When C16H10O5 (space group Pc) is calculated with r²SCAN+rVV10, the energy of formation is -0.27 eV per atom.
When RbLiFeBr4 (space group I-4, no. 82) is calculated with r²SCAN+U+rVV10, the energy of formation is -1.35 eV per atom.
When WMoTe3Se (space group P-6m2) is calculated with r²SCAN+rVV10, the mean electron mass is 0.46 electron masses.
We ran r²SCAN+rVV10 on Y4SbTe2Se (space group P2/m) and found that its states at the Fermi level per eV per atom of its element (Y 4d) is 0.73, its states at the Fermi level per eV per atom of its element (Sb 5s) is 0.006, its states at the Fermi level per eV per atom of its element (Sb 5p) is 0.078, its states at the Fermi level per eV per atom of its element (Te 5s) is 0.005, its states at the Fermi level per eV per atom of its element (Te 5p) is 0.083 and its states at the Fermi level per eV per atom of its element (Se 4p) is 0.041.
We ran r²SCAN+U on Ce2Ta2O7Cl2 (space group C2/m, no. 12) and found that its mean Bader basin volume (Ce) is 17.0 Å³, its mean Bader basin volume (Ta) is 9.4 Å³, its mean Bader basin volume (O) is 13.0 Å³ and its mean Bader basin volume (Cl) is 25.1 Å³.
When (H3O)NO3·2H2O (space group P212121) is calculated with r²SCAN+rVV10, the energy above hull is 0.0 meV/atom, the cohesive energy is 3.62 eV/atom and the density is 1.75 g/cm³. Experiment gives it a density of 1.583 g/cm³ (solid, 194 K).
We ran r²SCAN+U on MgMnFeO4 (space group P4122, no. 91) and found that its electron density of states mass is 2.0 m_e, its effective density of conduction states at 300 K is 7e+19 per cm³, its distance to the next conduction band of its spin is 0.00 eV, its distance to the conduction bottom of the other spin is 2.13 eV, its hole mass is 9.8 m_e and its hole density of states mass is 8.7 m_e.
We ran DFT (r2SCAN) on Y2MgRhO6 (space group P21/c) and found that its largest spin moment within a sphere is 0.50 μB and its best other order less best altermagnet is -6.6 meV per magnetic atom.
When Sn5Te6 (space group R-3m) is calculated with r²SCAN+rVV10, the reflectance (450 nm) is 59 %, the reflectance (550 nm) is 67 %, the reflectance (633 nm) is 62 % and the reflectance (650 nm) is 61 %.
We ran DFT (r2SCAN) on NiRh4CuIn2 (space group P4/mmm) and found that its electrons per atom (filled shells, In 5s) is 1.1, its band centre from the Fermi level (filled shells, In 5s) is -6.32 eV, its electrons per atom (filled shells, In 5p) is 2.1 and its band centre from the Fermi level (filled shells, In 5p) is -3.53 eV.
When Hf2FeCo (space group P4/mmm, no. 123) is calculated with DFT (r2SCAN), the field gradient Vzz (Co) is 1.16 ×10²¹ V/m², the field gradient's asymmetry (Co) is 0.00, the quadrupole coupling size (Co) is 11.8 MHz and the highest NQR line (Co) is 2.52 MHz.
When SnGe2Se3 (space group P3m1, no. 156) is calculated with r²SCAN+rVV10, the shear modulus is 24.0 GPa, the Young's modulus is 59.5 GPa, the Poisson ratio is 0.24, the density is 5.71 g/cm³, the hydrostatic bulk modulus is 33.3 GPa and the universal anisotropy index is 4.1.
We ran r²SCAN+U on VSbO2 (space group C2/m, no. 12) and found that its bulk modulus is 141 GPa.
We ran r²SCAN + SOC on Y3GaSe6 (space group Cmc21) and found that its r2SCAN gap with the coupling is 1.85 eV.
We ran DFT (r2SCAN) on Bi2MoO6 (space group Pbca, no. 61) and found that its volume is 13.4 Å³ per atom. Measurements on it find a volume of 13.62 Å³/atom (diffraction).
When Tl2TeI2Br4 (space group I4/m, no. 87) is calculated with r²SCAN+rVV10, the mean Bader charge (Tl) is 0.70 e, the mean Bader charge (Te) is 1.25 e, the mean Bader charge (I) is -0.35 e and the mean Bader charge (Br) is -0.49 e.
We ran DFT (r2SCAN) on Ag2Cd3(P2O7)2 (space group P-1, no. 2) and found that its distance to the next valence band is 0.12 eV.
We ran r²SCAN+rVV10 on Li4SmTm3Te8 (space group R-3m) and found that its volume is 28.1 Å³ per atom.
When MgNi5P3 (space group Cmcm) is calculated with DFT (r2SCAN), the permittivity at 633 nm (ε1) is -2.6 and the permittivity at 633 nm (ε2) is 19.
We ran r²SCAN shifted to the HSE06 gap on Ba5Ru2O9Br2 (space group P63/mmc, no. 194) and found that its refractive index at 589 nm (across c) is 2.07 and its refractive index at 589 nm (along c) is 2.08.
We ran r²SCAN+U on Sr2FeSnO6 (space group P4/mmm, no. 123) and found that its states at Fermi level with spin-orbit coupling is 0.07 per eV per atom.
When Mo2P3 (space group P-6m2) is calculated with DFT (r2SCAN) (remark: metallic, and in good metals electrons carry most of the heat), the electronic thermal conductivity by Wiedemann Franz at 300 K is 30 W/(m K), the bulk over shear modulus is 1.73, the longitudinal sound speed is 7.25 km/s, the transverse sound speed is 4.14 km/s, the mean sound speed is 4.60 km/s, the Debye temperature is 548 K and the minimum lattice thermal conductivity is 1.4 W/(m K).
When Eu2Be2SiO7 (space group P-421m) is calculated with DFT (r2SCAN), the electrons per atom (filled shells, Eu 5d) is 1.1, the band centre from the valence band top (filled shells, Eu 5d) is -2.95 eV, the electrons per atom (filled shells, Eu 4f) is 6.2, the band centre from the valence band top (filled shells, Eu 4f) is -1.06 eV, the electrons per atom (filled shells, Si 3p) is 0.9 and the band centre from the valence band top (filled shells, Si 3p) is -4.97 eV.
We ran DFT (r2SCAN) on LaPd2Zn (space group Pnma, no. 62) and found that its permittivity at 633 nm (ε1) is 0.10 and its permittivity at 633 nm (ε2) is 17.